Simulation summary

Compound & Space group & System & Theory & Remark & Result & lab value \\
\hline
TaIrCu2 & P4/mmm, no. 123 & - & PBEsol & without LO-TO splitting & top zone-centre optical mode 216 cm⁻¹ & - \\
CsCl-type cesium bromide & Pm-3m, no. 221 & at 8 GPa & r²SCAN+D3(BJ) & - & hole effective mass (harmonic mean over directions) 0.789 m_0 & - \\
dolomite CaMgC2O6 & R-3, no. 148 & at 6 GPa & PBEsol & - & cell volume per atom 10 Å^3/atom & CaMgC2O6 (R-3) at ambient pressure: volume 10.67 Å³/atom (297 K, diffraction) \\
ordered NaI0.5Cl0.5 & P4/mmm, no. 123 & - & PBEsol & - & bulk modulus 20 GPa & - \\
zinc blende gallium phosphide & - & -2.25% biaxial strain in the (001) plane & r2SCAN & - & CBM effective mass 0.31 m_0 & GaP (F-43m): electron mass 0.25 m_e (n-type, cyclotron mass, B along [100], pulsed-field cyclotron resonance) \\
LiPN2 & I-42d & - & PBEsol & - & VRH shear modulus G 97.99 GPa; Young's modulus (Voigt–Reuss–Hill average) 237.7 GPa; C11 262.7 GPa; C12 24.99 GPa; C13 117.1 GPa & - \\
Al3S2 & R32, no. 155 & - & PBEsol & without LO-TO splitting & top zone-centre optical mode 341 cm⁻¹ & - \\
platinum(II) sulfide (PtS) & P42/mmc, no. 131 & +0.5% uniaxial strain along [001] & HSE06 & - & theoretical band-gap energy 1.6 eV & PtS (tetragonal, B17, P42/mmc): band gap 0.64 eV (polycrystal, thermal gap, p-type) \\